tetragonal AuCo$_2$Hf (No. 123) by r2SCAN -> lowest zone-center optical phonon frequency (negative if imaginary) 109.0 cm^-1
hexagonal MoTe$_2$ by r²SCAN+rVV10 -> lowest zone-center optical phonon frequency (negative if imaginary) 23.74 cm^-1
orthorhombic AlK$_3$P$_2$ (No. 72), (001) biaxial strain, ε = +1.6% by r2SCAN -> lowest zone-center optical phonon frequency (negative if imaginary) 63.54 cm^-1
cubic InZnCu (No. 216), constrained to the PtZnIn lattice by PET-OMAD-S (machine-learned potential) -> lowest zone-center optical phonon frequency (negative if imaginary) 98.80 cm^-1
monoclinic Lu$_2$YF$_3$Br$_6$ (No. 12), +1% [001] uniaxial strain by r²SCAN+D3(BJ) -> lowest zone-center optical phonon frequency (negative if imaginary) 40.82 cm^-1
tetragonal Cu$_2$YMg$_2$ (No. 139), constrained to the Mg$_2$YPd$_2$ lattice by r2SCAN -> lowest zone-center optical phonon frequency (negative if imaginary) 111.9 cm^-1
tetragonal AuAg$_2$ (No. 139), (001) biaxial strain, ε = +3% by EAM (force field) -> lowest zone-center optical phonon frequency (negative if imaginary) 88.92 cm^-1
rhombohedral InB$_4$NSb$_4$ (No. 160) by PET-MAD-S 1.6 (machine-learned potential) -> lowest zone-center optical phonon frequency (negative if imaginary) 44.22 cm^-1
delafossite AlCuO$_2$ (No. 166), +0.8% [11$\bar{2}$0] uniaxial strain by r²SCAN+D4 -> lowest zone-center optical phonon frequency (negative if imaginary) 157.3 cm^-1, direction-averaged optical dielectric constant 5.253, polarization-averaged long-wavelength refractive index 2.292 [experimental value: unstrained AlCuO2 (R-3m): electronic permittivity 3.6 (single crystal, along c, refractive index from interference fringes)]
rhombohedral ordered Ga$_{0.5}$Al$_{0.5}$P$_{0.75}$Sb$_{0.25}$ (No. 160), [0001]–[1$\bar{1}$00] shear strain: +2.25% by PBEsol -> lowest zone-center optical phonon frequency (negative if imaginary) 45.02 cm^-1
hexagonal InZnTi$_4$N$_2$ (No. 187), -3% [1$\bar{1}$00] uniaxial strain by r2SCAN -> lowest zone-center optical phonon frequency (negative if imaginary) 78.20 cm^-1
tetragonal NiIrSi$_4$ (No. 123) by r2SCAN -> lowest zone-center optical phonon frequency (negative if imaginary) 133.0 cm^-1
2H-NbS$_2$ by BEEF-vdW -> lowest zone-center optical phonon frequency (negative if imaginary) 18.78 cm^-1
Al3NPAs (P3m1) by r2SCAN -> lowest zone-center optical phonon frequency (negative if imaginary) 53.87 cm^-1
monoclinic Ag$_3$As$_{11}$ (No. 8), (001) biaxial strain, ε = -1% by HSE06 -> lowest zone-center optical phonon frequency (negative if imaginary) 38.94 cm^-1
InGa3Sb2As2 (R3m) by r2SCAN -> lowest zone-center optical phonon frequency (negative if imaginary) 37.41 cm^-1, average κ$_L$ at 300 K 16.06 W/(m K), phonon thermal conductivity perpendicular to the c-axis at 300 K 17.43 W/(m K), κ$_l$,avg (300 K, no isotope scattering) 16.28 W/(m K)